{"compound": "ditungsten boride", "space_group": "I41/amd", "experimental value": "W2B (I4/mcm): volume = 12.26 Å³/atom (diffraction)", "method": "r²SCAN", "volume [Å^3/atom]": 12.2}
{"compound": "CoPd5Si2", "space_group": "P21/m", "method": "r²SCAN", "volume [Å^3/atom]": 14.2}
{"compound": "SrMo2O4", "space_group": "P-1", "method": "r²SCAN", "volume [Å^3/atom]": 12.9}
{"compound": "CoPd2Be3", "space_group": "P-3m1", "method": "r²SCAN", "volume [Å^3/atom]": 10.3}
{"compound": "K3ZrSeBrF4", "space_group": "I4mm", "method": "r²SCAN", "volume [Å^3/atom]": 24.8}
{"compound": "Cu2VO3", "space_group": "C2/m", "method": "r²SCAN+U", "volume [Å^3/atom]": 11.8}
{"compound": "MgSc2WTe6", "space_group": "P-1", "method": "r²SCAN+rVV10", "volume [Å^3/atom]": 27.9}
{"compound": "MgHfSe3", "space_group": "R-3", "method": "r²SCAN+rVV10", "volume [Å^3/atom]": 23.7}